Simulation summary

potassium yttrium tetrafluoride (R-3m) by LDA => volume 14.7 Å³ per atom [experiment: KYF4 (P32): volume 16.39 Å³/atom (293 K, diffraction)]
Cu3Au-type PdAu3 by PBEsol => volume 16.3 Å³ per atom
AuAl, (100) film, ca. 13 Å thick, outermost aluminum exchanged for thallium by PBE => calculated band gap 0.00 eV
hexagonal gallium(III) nitride(10-10) surface, slab thickness = 11.0 Å by PBEsol => mean distance to the nearest neighbour 1.890 Å, distance between the film's outermost nuclei 9.147 Å, shortest distance between two atoms 1.810 Å